Computed values

trigonal Al₃B₃N₃SbP₂ [P31m] by RPA@r2SCAN => formation energy from the elements -0.7 eV per atom
cubic SnAu intermetallic [Pm-3m] by LDA (remark: doubtful: it includes the strain energy of another functional's geometry) => formation energy from the elements 0.0 eV per atom [observed: SnAu (P63/mmc): formation enthalpy = -30.5 kJ/mol (at 273 K, by metal solution calorimetry)]
orthorhombic MgNiO₃ (magnesium nickel oxide) [Pnma], (001) surface, 9.7 Å thick film by HSE06 (remark: doubtful: it includes the strain energy of another functional's geometry) => E_surf 1.5 J/m²
PtCoGe [P3m1] by LDA => total magnetic moment per atom 0.0 μB per atom
tetragonal K₂BeGeTe₄ [I-4] by HSE06 => calculated largest gap near E_F 1.678 eV, calculated ε(lowest unoccupied) − ε(highest occupied) 1.678 eV
orthorhombic Ti₇VSi₈ (titanium vanadium silicide) [Pmmm], Hf_{Ti} (site 5 of 5), 7.14% Hf-doped by PBEsol => average DOS within approximately ±0.4 eV of the Fermi level 0.637 states/eV per atom
monoclinic Rb₂Te₅ (rubidium telluride) [C2/m], V_{Te}⁰ (3-fold site), 28 atoms/cell by HLE17 => calculated largest gap near E_F 0.813 eV, calculated ε(lowest unoccupied) − ε(highest occupied) 0.813 eV
Nb3Au2 [I4/mmm], Ag substituting for Au, 1 in 10 by r2SCAN+SOC => substitution energy 0.7 eV
tetragonal Ti₂Rh₃ intermetallic [I4/mmm] by HSE12 => average DOS within approximately ±0.2 eV of the Fermi level 0.530 states/eV per atom
hexagonal Nb₃S₄ (niobium sulfide) [P6₃/m], Gd_{Nb}, substitution level 1/12 by PBEsol => lattice parameter along the a axis 9.564 Å, unit cell dimension c 3.385 Å, average bond length at the dopant site (8 nearest neighbors) 2.811 Å, relative change in volume per atom 3.856 %
chalcopyrite copper gallium telluride [I-42d] by HSE06 => median energy of optical excitations 4.331 eV
tetragonal Fe₃Co₂ intermetallic [P4/mmm], (110) surface, 7.9 Å thick film by GAM (remark: doubtful: it includes the strain energy of another functional's geometry) => E_surf 2.5 J/m²
orthorhombic Cd₃HgSe₄ (cadmium mercury selenide) [Amm2] by Stillinger-Weber (force field) => Voigt–Reuss–Hill shear modulus 27.82 GPa, E_Hill 71.03 GPa, Poisson's ratio ν_H in the Hill approximation 0.277, polycrystalline P-wave velocity 3.760 km s⁻¹, isotropic aggregate V_S 2.089 km s⁻¹, Θ_D (elastic) 228.7 K
TiNbCAs [P-6m2], (11-20) surface, 8.1 Å film by PBEsol => average DOS within approximately ±0.2 eV of the Fermi level 0.495 states/eV per atom
tetragonal Ti₂Rh intermetallic [I4/mmm], Lu_{Rh}, substitution level 1/9 by HSE06 => substitution energy 4.8 eV
Ti5Ge3 [P63/mcm], Pt substituting for Ti (8-fold site), 1 in 20 by r²SCAN => average DOS within approximately ±0.4 eV of the Fermi level 0.717 states/eV per atom